Crystal, Symmetry, System, Theory, Remark, Calculated band gap [eV], observed
PbLi2Sn, Fm-3m, -, r2SCAN+D3(BJ), -, 0.00, -
GeBi2S2Te2, R3m, "2D slab, 2 layers", DFT-PBE, doubtful, 0.32, -
CaCd2P2, P-3m1, -, PBEsol+D3(BJ), -, 0.77, "band gap = 1.58 eV (powder, photoluminescence)"
1T-SnSSe, -, "2D slab, 4 layers", PBE+D3(BJ), -, 0.44, "SnSSe (alloy, P-3m1): band gap = 1.59 eV (nanostructure, diffuse reflectance)"
MgZn3O4, P3m1, "(11-20) surface, 4.9 Å film", HSE06@PBE, -, 3.58, "Mg0.25Zn0.75O (alloy, wurtzite, P63mc): band gap = 3.8 eV (film, 300 K, optical absorption)"
wurtzite magnesium oxide(10-10), -, 11.4 Å film, HSE03, -, 4.09, "bulk MgO (rock-salt, Fm-3m): band gap = 8.0 eV (approximate value)"
CdZnSe2, P3m1, "(11-20) surface, 6.2 Å film", HSE06@PBE, -, 2.84, "bulk CdZnSe2 (alloy, F-43m): band gap = 2.1 eV (experimental value quoted from Adachi's 2009 compilation)"
zinc-blende ZnS(110), -, 5.7 Å film, HSE06@PBE, -, 3.56, "bulk ZnS (zinc blende, F-43m): band gap = 3.68 eV (direct, bulk)"
hafnium titanate (HfTiO4), I-4m2, "(100) surface plane, 5.8 Å film", HSEsol, -, 4.19, "HfTiO4 (orthorhombic, Pbcn): optical gap = 3.42 eV (film, annealed, indirect allowed transition, XPS Hf:Ti 0.38:0.62, optical absorption)"
MgCd3Se2TeS, Pm, -, HSE06@PBE, -, 1.67, -
CdZnSSe(11-20), P3m1, 8.2 Å film, PBEsol+D3(BJ), -, 1.83, "Cd0.5Zn0.5S0.5Se0.5 (wurtzite, P63mc): band gap = 2.43 eV (film, 300 K, optical transmission)"
sodium sulfate-V, -, -, HSE06@PBE, -, 7.01, -
GeSnSiN4, I212121, -, DFT-PBE, -, 1.69, -
InGaO3, R-3, -, DFT (r2SCAN), -, 2.44, "InGaO3 (β-Ga2O3 type, C2/m): band gap = 3.3 eV (approximate)"
BeZnO2, Pmn21, -, GW (G0W0 from PBE), -, 4.34, -
Cs2AgInBr2Cl4, I4/mmm, -, PBE+D3(BJ), -, 0.60, -
Hf2Se3S, Cm, "2D slab, 3 layers", r2SCAN+rVV10, -, 0.74, "bulk Hf2Se3S (alloy, P-3m1): band gap = 1.35 eV (300 K, optical absorption edge)"
Fe3Sn, Fm-3m, "(110) surface, 6.3 Å film", DFT-PBEsol, -, 0.00, -
K2MgCl4(100), I4/mmm, 12.3 Å film, HSE06@PBE, -, 5.77, -
InAlO3, R3m, -, DFT-PBE, -, 2.05, -
K, -, "(110) film, about 11 Å thick", WC, -, 0.00, -
ditungsten boride (W2B), I4/mcm, "(101) surface plane, 7.3 Å film", DFT-PBE, -, 0.00, "bulk W2B (I4/mcm): band gap = 0 eV (a metal, no gap)"
Ga4AlAs3Sb2, Cm, -, DFT (LDA), -, 0.35, -
La3Pb7(100), Cmmm, 9.5 Å film, PBE+D3(BJ), -, 0.00, -
Al2BN3, Cmc21, -, DFT (LDA), -, 4.57, -
Al2Ga4Se3S3, Cm, -, PBE+D3(BJ), -, 1.35, -
InGa2AlP4, Cm, "(010) surface, 9.8 Å film", HSE06@PBE, -, 2.29, -
germanium phosphide (GeP), C2/m, "2D slab, 2 layers", HSE06@PBE, -, 1.21, bulk GeP (C2/m): band gap = 0.9 eV
AgP2, P21/c, "(001) surface, 7.2 Å film", PBE+D3, doubtful: the gap is so narrow that the bands may be crossed or inverted, 0.05, -
InSbSe3, -, 2D slab, DFT (r2SCAN), -, 0.98, -
CaSiTe3, R3m, "sheet, 2 layers", LDA (VWN), -, 0.00, -
Mo2S3Se, P21/m, -, r2SCAN+rVV10, -, 0.93, "Mo2S3Se (alloy, P63/mmc): optical gap = 1.79 eV (1 layer, photoluminescence)"